Simulation summary

copper palladium oxide (CuPdO2) in Pmmm
functional: r²SCAN
average volume per atom: 12 Å³/atom

potassium lanthanum sulfide (K2LaS2) in P-3m1
functional: r²SCAN
average volume per atom: 37 Å³/atom

MgZn3 in Pm-3m
functional: GGA-PBEsol
average volume per atom: 16 Å³/atom

KCu3O4 in P4/mmm
functional: r2SCAN+U
average volume per atom: 14 Å³/atom

In3BrCl3 in R3c
functional: r2SCAN+rVV10
average volume per atom: 27 Å³/atom

SiO2 in C2/m
functional: r2SCAN+rVV10
average volume per atom: 14 Å³/atom
experiment: SiO2 (P3221): volume 12.56 Å³/atom (diffraction)

MnGeO4 in Cmmm
functional: HSE
average volume per atom: 9 Å³/atom

NdGdO3 in Pna21
functional: r²SCAN
average volume per atom: 15 Å³/atom

Bi3Ni2Sb3O14 in C2
functional: r2SCAN+U
average volume per atom: 13 Å³/atom

intermetallic Au4Be2Bi in Cmcm
functional: r²SCAN
average volume per atom: 17 Å³/atom

ZnBeSi2N4 in I-4
functional: HSE
average volume per atom: 9 Å³/atom

LuCo2Al3 in P6/mmm
functional: r²SCAN
average volume per atom: 15 Å³/atom